Computed values

| Compound | Symmetry | Case | Method | Calculated band gap [eV] | observed |
|---|---|---|---|---|---|
| Al2As2In3P3 | R3m | - | LDA | 0.7 | - |
| Al2Mg3P4 | C2/c | at 6 GPa | PBE0 | 2.5 | - |
| double perovskite La2LiO6Ru | - | -2.4% biaxial strain in the (001) plane | PBEsol+DMFT | 1.0 | - |
| Ga2Hf3 | P4/mbm | +2% biaxial strain in the (001) plane | HSE06 | 0.0 | - |
| Zn6SSe2Te3 | Pm | - | r2SCAN+rVV10 | 1.5 | - |
| Co6MgScTi4 | I4/mmm | at 5 GPa | MS0 | 0.0 | - |
| AlCuMg2Se4 | I-4 | at 6 GPa | PBE0 | 3.8 | - |
| C3H9Br2IS | C2/c | at 4 GPa | HSE06 | 3.4 | - |
| As2NaSn2 | R-3m | -0.75% uniaxial strain along [1-100] | rev-vdW-DF2 | 0.0 | unstrained As2NaSn2 (R-3m): band gap = 0 eV (metallic, no gap) |
| Ca4GeNi4Si3 | R3 | +4.5% biaxial strain in the (0001) plane | PBEsol | 0.0 | - |
| O3RbRu | R-3m | on the lattice of KRuO3 | LDA | 0.0 | - |
| Ba6HgIn3Zn2 | Immm | +2.25% shear strain between [010] and [100] | PBEsol | 0.0 | - |